{"formula": "AgCu2O4", "sg": "P21", "xc": "r2SCAN", "volume [Å³ per atom]": 11}
{"formula": "La3Pd4H12 (lanthanum palladium hydride)", "sg": "Im-3m", "xc": "r2SCAN", "magnetic moment [μB per atom]": 0.0}
{"formula": "Hf2TiTe2 (hafnium titanium telluride)", "sg": "I4/mmm", "xc": "r2SCAN+D4", "bulk modulus [GPa]": 47}
{"formula": "Ni2Ga3 intermetallic", "sg": "Cm", "xc": "r2SCAN", "volume [Å³ per atom]": 14, "measured": "Ni2Ga3 (P-3m1): volume = 13.89 Å³/atom (diffraction)"}
{"formula": "AgCu2TaTe2Se2", "sg": "Cmm2", "xc": "an optimally tuned hybrid with spin-orbit coupling", "computed band gap [eV]": 2.0}
{"formula": "YbO", "sg": "Fm-3m", "xc": "r2SCAN", "formation energy [eV per atom]": -3.2}
{"formula": "Cd3Se2S", "sg": "Cc", "case": "arsenic at the selenium position (As_Se)", "xc": "the study of a defect (r2SCAN+rVV10, along one configuration coordinate)", "defect's Huang-Rhys factor": 15.4, "room-temperature width of the acceptor's emission band [eV]": 0.30}
{"formula": "CaIn2S4", "sg": "Fddd", "case": "Cd on In's site", "xc": "the study of a defect (r2SCAN+rVV10, against HSE06's band edges, with one trapped carrier's self-interaction removed)", "defect's formation energy in mid-gap, under the growth that favours it [eV]": 0.72}
{"formula": "Cs2Nb3Se6 (cesium niobium selenide)", "sg": "P63/mcm", "xc": "r2SCAN", "volume [Å³ per atom]": 27}
{"formula": "LiTlO2 (lithium thallium oxide)", "sg": "P-3m1", "xc": "r2SCAN+rVV10", "volume [Å³ per atom]": 12}
{"formula": "InB4O6", "sg": "R-3", "xc": "r2SCAN", "density [g/cm³]": 3.12, "energy above competing phases [meV/atom]": 121, "cohesive energy [eV/atom]": 6.21}
{"formula": "RbB4CN3", "sg": "Pmma", "xc": "r2SCAN", "density [g/cm³]": 2.37, "energy above competing phases [meV/atom]": -8, "cohesive energy [eV/atom]": 6.28}